We ran B1WC on hexagonal lanthanum fluorosulfide (#194) and found that its calculated energy gap is 2.92 eV. Experimentally, LaSF (P4/nmm) has a band gap of 2.8 eV (optical absorption edge). When Hf2SnPtSe8 (P2/m) is calculated with vdW-DF, the atomic volume is 27.3 Å³ per atom. We ran HSE06 hybrid DFT on NaGeO6I (P312) (-3% biaxial strain in the (0001) plane) and found that its min. optical phonon freq. at Γ (imag. as negative) is 152.2 cm-1. We ran OFR2 on cubic RaTiO3 (#221) and found that its atomic volume is 13.1 Å³ per atom. We ran r²SCAN+D3(BJ)-ATM on orthorhombic CsHg2GaSe4 (#23) and found that its atomic volume is 32.0 Å³ per atom. We ran GGA-PBEsol on MgBePb2As4 (I-4) and found that its formation energy per atom is -0.03 eV/atom. When tetragonal HfSn3O8 (#121) is calculated with BEEF-vdW (remark: doubtful: the cell and its end members may not have kept one structure), the mixing enthalpy with respect to P42/nmc HfO2 and P42/nmc SnO2 is -8.745 meV atom⁻¹. We ran HSE06 hybrid DFT on tetragonal ScPdCuGe2 (#119) (remark: without LO-TO splitting) and found that its maximum zone-center phonon frequency (no LO-TO splitting) is 305 cm-1. We ran r2SCAN meta-GGA on tetragonal Na2GeMoN4 (#82) and found that its direction-averaged hole mass mh (harmonic mean) is 1.968 m₀. We ran HSE12s on monoclinic MgPb2I6 (#12) (uniaxial [010] strain of -3%) and found that its calculated energy gap is 3.06 eV. We ran MACE-MPA-0 (machine-learned potential) on monoclinic BaCa3Ag4Sn4 (#5) and found that its GH is 21.20 GPa, its Young's modulus (Voigt–Reuss–Hill average) is 53.69 GPa, its highest Gamma-point phonon wavenumber of the calculated cell is 143.9 cm-1, its mixing enthalpy with respect to Imm2 BaAgSn and Imm2 CaAgSn is 14.28 meV atom⁻¹, its isotropic Poisson ratio (VRH) is 0.266 and its longitudinal wave speed cL in a polycrystal is 3.322 km s⁻¹. When tetragonal Mg3Ti4Al (#123) is calculated with GGA-PBEsol, the elastic stiffness constant C33 is 90.20 GPa, the elastic stiffness constant C44 is 82.77 GPa and the isotropic Poisson ratio (VRH) is 0.327. When monoclinic Mg3Te2S (#9) (external pressure of 0.5 GPa) is calculated with r2SCAN meta-GGA, the maximum distance from Te to its first-shell neighbors is 2.798 angstrom and the relative volume change is -1.115 %. When hexagonal HfTiSi (#189) is calculated with GAM, the atomic volume is 16.3 Å³ per atom. We ran r2SCAN meta-GGA on rhombohedral double perovskite Ba2BiSbO6 (external pressure of 2 GPa) and found that its atomic volume is 15.5 Å³ per atom. In the lab, Ba2BiSbO6 (R-3) at ambient pressure shows a volume of 15.66 Å³/atom (diffraction). When tetragonal LaAg2Al2 (#139) is calculated with HSE06 hybrid DFT, the mean density of states in a window of roughly ±0.2 eV centred on EF is 0.447 states/eV per atom. We ran M11-L on cubic Cs2PdH6 (#225) and found that its me* is 0.88 m₀. When hexagonal SrHSCl (#186) is calculated with DD-r²SCANH, the calculated energy gap is 6.94 eV. When 1T-hafnium diselenide (+5.4% shear deformation between [1-100] and [11-20]) is calculated with vdW-DF3-opt1, the E_strain is 10.82 meV atom⁻¹ and the shear component of the stress tensor is 2.598 GPa. When tetragonal CaPd2Zn2 (#139) is calculated with HSE06 hybrid DFT, the min. optical phonon freq. at Γ (imag. as negative) is 75.58 cm-1. When trigonal CaMg2P2O8 (#147) is calculated with RS-DDH, the calculated direct gap Eg,dir is 9.043 eV. We ran HSE06 hybrid DFT on rhombohedral PtCu3 (#166) and found that its formation energy per atom is -0.11 eV/atom. In the lab, PtCu3 (Pm-3m) shows a formation enthalpy of -43.2 kJ/mol. When CaAg2Ge (R-3m) is calculated with LDA+SOC, the mean density of states in a window of roughly ±0.2 eV centred on EF is 0.288 states/eV per atom and the average Fermi velocity is 7.018 10⁵ m/s. We ran r2SCAN meta-GGA on rhombohedral YCrF6 (#148) and found that its atomic volume is 16.9 Å³ per atom. We ran PET-OMAD-S (machine-learned potential) on hexagonal Ti4GaSn (#187) and found that its atomic volume is 16.7 Å³ per atom. We ran TPSS on zircon-type lanthanum vanadate (external pressure of 3 GPa) and found that its calculated energy gap is 3.04 eV. In experiments on LaVO4 (monoclinic monazite, P21/c) at ambient pressure, the band gap is 3.4 eV (powder, 300 K, diffuse reflectance). When Heusler MnFe2Si (uniaxial [001] strain of -0.75%) is calculated with r²SCAN+SOC, the magnetization M is 0.75 μ_B/atom. Experimentally, unstrained MnFe2Si (Fm-3m) has a saturation moment per atom of 0.575 μB (saturation magnetization). When tetragonal VIrGa (#107) is calculated with r2SCAN meta-GGA, the density ρ is 12.59 g cm⁻³, the average distance from each atom to its closest neighbor is 2.619 angstrom, the a-axis lattice constant is 2.827 angstrom, the lattice parameter c is 10.33 angstrom and the avg. NN distance at the Ir site (14 neighbors) is 2.803 angstrom. We ran optB88-vdW on L12 NbRu3 (#221) (under biaxial strain of -2.4% in the (111) plane) and found that its mean density of states in a window of roughly ±0.2 eV centred on EF is 1.099 states/eV per atom, its average Fermi velocity is 4.872 10⁵ m/s, its E_strain is 32.91 meV atom⁻¹ and its half-trace of the in-plane stress tensor (compression negative) is -15.37 GPa. We ran GGA-PBEsol on monoclinic Ni4ZnSb (#12) and found that its min. optical phonon freq. at Γ (imag. as negative) is 58.85 cm-1. We ran SevenNet-l3i5 (machine-learned potential) on HfNiPtPd (Pmmm) and found that its bulk modulus K is 189 GPa. When rhombohedral Sc4S (#166) is calculated with HSE06 hybrid DFT, the min. optical phonon freq. at Γ (imag. as negative) is 85.35 cm-1.